DFT results

When TiAl2(100) surface (Pmmn, orthorhombic) (6.2 Å slab) is calculated with TM (remark: doubtful: it includes the strain energy of another functional's geometry), the surface energy γ is 1.75 J m⁻².

When Ti2CuAlPt (Amm2, orthorhombic) is calculated with DFT (PBEsol), the average distance between Pt and its 12 nearest neighbours is 2.747 Å.

We ran rev-vdW-DF2 on L12 FePt3 (remark: not the ground state) and found that its D(E) averaged from about 0.4 eV below to about 0.4 eV above E_F is 1.152 states/eV per atom, its electron spin polarization in an energy window around E_F is -41.99 % and its largest on-site spin moment is 3.138 Bohr magnetons. Experimentally, FePt3 (Pm-3m) has an ordered moment of 3.3 μB (for Fe, neutron diffraction).

We ran vdW-DF2 on a Ge dopant on an In site (GeIn) in orthorhombic lanthanum indate (Pnma, orthorhombic) (substituted fraction x = 1/8) and found that its theoretical largest energy gap near the Fermi level is 2.645 eV and its theoretical E_LUMO − E_HOMO is 0.000 eV.

We ran DFT-LDA on a Mo dopant on a W site (MoW) in TaW2 (I4/mmm, tetragonal) (substituted fraction x = 1/18) (remark: doubtful: it includes the strain energy of another functional's geometry) and found that its substitution energy is -0.09 eV.

When an Ir dopant on a Co site (IrCo) in Y2Ru3CoSi4 (P-4m2, tetragonal) (substituted fraction x = 1/4) is calculated with DFT (PBEsol), the substitution energy is -0.88 eV.

We ran PBEsol+D3(BJ) on NiAs-type AlAs (P63/mmc) and found that its D(E) averaged from about 0.4 eV below to about 0.4 eV above E_F is 0.231 states/eV per atom.

When Sc4AsS3(100) surface (I4/mmm, tetragonal) (13.1 Å slab) is calculated with r2SCAN meta-GGA, the mean NN distance is 2.583 Å, the geometric slab thickness excluding atomic radii is 11.14 Å and the shortest interatomic distance is 2.502 Å.

When Mo2IrPt5 (Amm2) is calculated with HSE06 hybrid DFT, the D(E) averaged from about 0.4 eV below to about 0.4 eV above E_F is 0.519 states/eV per atom.

When the (100) surface of Na2MgSnSe4 (I-4) (13.8 Å film) is calculated with HISS, the IP is 6.75 eV.

We ran vdW-DF-cx on ScInN2(010) surface (Pmma, orthorhombic) (8.1 Å slab) (remark: doubtful: it includes the strain energy of another functional's geometry) and found that its surface energy γ is 2.34 J m⁻².

We ran TM on a Re dopant on a Mn site (ReMn) in MnAu2Al (P4/mmm, tetragonal) (substituted fraction x = 1/8) (remark: not the ground state; doubtful: it includes the strain energy of another functional's geometry) and found that its substitution energy is 1.76 eV.

When neutral antisite Hg on the Se sublattice (HgSe) (site 5 of 7) in Cd5Hg2Se7 (P1, triclinic) (relative to the pure elements, supercell of 28 atoms) is calculated with PET-OMat-S+D3(BJ) (machine-learned potential), the formation energy E_f is 2.73 eV.

When Hf3ZrPt4Al2Bi2 (C2, monoclinic) is calculated with vdW-DF (remark: doubtful: it includes the strain energy of another functional's geometry), the alloy formation enthalpy from the I-42d parent compounds Zr2Pt2AlBi and Hf2Pt2AlBi is -0.441 meV/atom.

When neutral antisite In on the Al sublattice (InAl) in In2GaAlP4 (Pc, monoclinic) (32 atoms per supercell) is calculated with DFT (PBEsol), the theoretical largest energy gap near the Fermi level is 1.097 eV and the theoretical E_LUMO − E_HOMO is 1.097 eV. As measured, undoped Al0.25Ga0.25In0.5P (alloy, F-43m) has a band gap of 2.25 eV (disordered alloy, at direct-indirect crossover composition).

We ran DFT (PBEsol) on a Ti dopant on a Ni site (TiNi) in CuAl2-type Ta2Ni (I4/mcm, tetragonal) (substituted fraction x = 1/8) and found that its D(E) averaged from about 0.4 eV below to about 0.4 eV above E_F is 0.937 states/eV per atom.